Calculated properties

formula	symmetry	system	measured	functional	remark	result
ZnRu2O6	P321	-	-	r2SCAN	-	maximum on-site magnetic moment 1.15 μB; magnetic polarization J 0.00 T; modulus of the electron spin polarization P(E<sub>F</sub>) 4 %; energy gain of the FM state over the most stable alternative spin configuration -165 meV per magnetic atom
GeAs	C2/m	-	-	vdW-DF-cx	-	volume 23 Å3/atom
orthorhombic CdSiN<sub>2</sub>	Pna2<sub>1</sub>	-	-	G0W0@r2SCAN	-	offset of the lowest direct bandgap above the fundamental bandgap in one-shot GW before excitonic corrections 0.55 eV
monoclinic La<sub>4</sub>B<sub>2</sub>N<sub>5</sub>	C2/m	(11-1) facet	-	r2SCAN	-	surface energy γ 1.3 J/m2
triclinic gallium aluminum oxide Ga<sub>7</sub>AlO<sub>12</sub>	P-1	-	-	r2SCAN	-	volume 10 Å3/atom
Ge4TeS3	P-1	-	-	r2SCAN+D4	-	bulk modulus B 25 GPa
tetragonal intermetallic Cu<sub>3</sub>Ag<sub>4</sub>	I4/mmm	(001) facet	-	RPBE	relaxed again to a volume 10% larger than its try's	CO adsorption energy (RPBE) -0.02 eV; COOH adsorption energy (RPBE) 0.37 eV; difference in adsorption energies ΔΔE_ads(CO − COOH) at the RPBE level -0.39 eV
tetragonal scandium nickel germanide ScNi<sub>2</sub>Ge<sub>3</sub>	I4/mmm	(001) facet, NSP calculation	-	r2SCAN	-	surface energy γ 1.2 J/m2
orthorhombic niobium cobalt boride NbCoB<sub>2</sub>	Pnma	(410) facet, NSP calculation	-	PBEsol	-	surface energy γ 3.5 J/m2
cubic Cu<sub>3</sub>PSe<sub>4</sub>	P-43m	-	Cu3PSe4 (Pmn21): volume 20.39 Å³/atom (diffraction)	r2SCAN	-	volume 20 Å3/atom
cubic cerium gallium nitride Ce<sub>3</sub>GaN	Pm-3m	-	-	r2SCAN	-	bulk modulus B 47 GPa
Ga2SiS	I-42d	-	-	r2SCAN	-	bulk modulus B 69 GPa